First-principles data

| Compound | Symmetry | System | measured | Functional | Average volume per atom [Å^3/atom] |
|---|---|---|---|---|---|
| pyrite-type PtBi2 | Pa-3 | - | volume = 25.08 Å³/atom (diffraction) | PET-OMAD-S (machine-learned potential) | 25 |
| AlGaF$_{6}$ | R$\bar{3}$, No. 148 | under biaxial strain of +2.25% in the (0001) plane | - | MACE-MPA-0 (machine-learned potential) | 12 |